| formula | space group | case | functional | remark | result | measured |
|---|---|---|---|---|---|---|
| ZrV5Ga2N2 | Amm2 | - | rev-vdW-DF2 | - | calculated band gap E_g 0.00 eV | - |
| AsTe3 | Pmmm | constrained to the SbTe3 lattice | N12 | without LO-TO splitting | top zone-centre optical mode 138 1/cm | - |
| W2Nb | Cmcm | -2.4% isotropic strain within the (100) plane | DFT (PBEsol) | without LO-TO splitting | top zone-centre optical mode 279 1/cm | - |
| MgHgSi2As4 | I-4 | - | r2SCAN meta-GGA | - | CBM effective mass 0.10 m₀ | - |
| MgCd4Se2Te3 | R3m | - | B3PW91 | - | calculated band gap E_g 1.56 eV | - |
| CaPdIn5 | P4/mmm | - | optPBE-vdW | - | heat of formation -0.36 eV/atom | - |
| In2SeS | Cm | - | LMBJ | - | calculated direct gap E_g,dir 2.040 eV | - |
| Sc3Y2GaN6 | P-6m2 | - | r2SCAN+D3(BJ) | - | heat of formation -1.67 eV/atom | - |
| B6P | R-3m | at 5 GPa | DFT (PBEsol) | - | hole conductivity effective mass (directional harmonic mean) 0.726 m₀ | - |
| GaAlB2Sb4 | Pmm2 | +3% biaxial strain in the (001) plane | optPBE-vdW | - | volume per atom 25.2 Å³ per atom | - |
| Heusler NbCo2Al | Fm-3m | - | HSE06 hybrid DFT | - | density of electronic states g(E) within roughly 0.2 eV on either side of the Fermi level 0.244 states/eV per atom; spin polarization near E_F 4.21 %; highest spin magnetic moment among all atomic sites 1.439 μ_B | ordered moment = 0.67 μB (for Co) |
| ScRhNiZn | F-43m | - | DFT (PBEsol) | doubtful: the average over energy may be far from the value at the Fermi level itself, and can even change the other way | density of electronic states g(E) within roughly 0.2 eV on either side of the Fermi level 0.535 states/eV per atom | - |